DFT results

compound & symmetry & system & experiment & theory & volume [Å³/atom] \\
\hline
NiAs-type SnCu & P63/mmc & -1% biaxial strain in the (0001) plane & unstrained SnCu (P63/mmc): volume = 19.33 Å³/atom (diffraction) & r2SCAN+SOC & 18.3 \\
MgSnSe2 & R-3m & - & - & PET-OMat-S (machine-learned potential) & 24.6 \\
TaNb2AsSb2 & Imm2 & - & - & r2SCAN0 & 19.6 \\
CsRbNa₂Zr₂O₆ & Amm2 & - & - & MACE-MPA-0 (machine-learned potential) & 18.1 \\